Calculated properties

Calculations on tetragonal Ga2Ir4Ca4SiGe [I4mm] with r2SCAN meta-GGA yield a calculated VBM–CBM gap of 0.00 eV.
Calculations on the (10-10) surface of HfPtGe [P-62m] (5.8 Å film) with HSE06 hybrid DFT yield a calculated VBM–CBM gap of 0.00 eV.
With HSE06 hybrid DFT, we obtain for monoclinic V2TiBaO8 [C2/m] a calculated VBM–CBM gap of 3.87 eV.
With HSEsol, we obtain for monoclinic sodium metathioantimonite (001) (slab thickness = 8.5 Å) a calculated VBM–CBM gap of 1.32 eV. Experiment gives bulk NaSbS2 (monoclinic, C2/c) a band gap of 1.73 eV (powder, 300 K, UV-Vis diffuse reflectance).
With r2SCAN meta-GGA, we obtain for tetragonal Fe4Mo (101) [I4/m] (slab thickness = 7.9 Å) (remark: doubtful) a calculated VBM–CBM gap of 0.00 eV.
With MS-PBEl, we obtain for the (001) surface of Sr2Au [Pnnm] (6.7 Å film) a calculated VBM–CBM gap of 0.00 eV.
Calculations on orthorhombic In3BP4 [Pmm2] with r2SCANh yield a calculated VBM–CBM gap of 1.17 eV.
With HSE06 hybrid DFT, we obtain for cubic ZnAgYLa (110) [F-43m] (slab thickness = 7.7 Å) a calculated VBM–CBM gap of 0.00 eV.
Calculations on wurtzite-derived Mg2SbN3 with DFT-LDA yield a calculated VBM–CBM gap of 1.63 eV.
Calculations on monoclinic GaRu4Ta2Zr [C2/m] with mTASK yield a calculated VBM–CBM gap of 0.00 eV.
With HSE12, we obtain for monoclinic Zn5AuNi6 (001) [P2/m] (slab thickness = 18.7 Å) a calculated VBM–CBM gap of 0.00 eV.
With DFT-LDA, we obtain for orthorhombic La3As2S (100) [Immm] (slab thickness = 8.5 Å) a calculated VBM–CBM gap of 0.00 eV.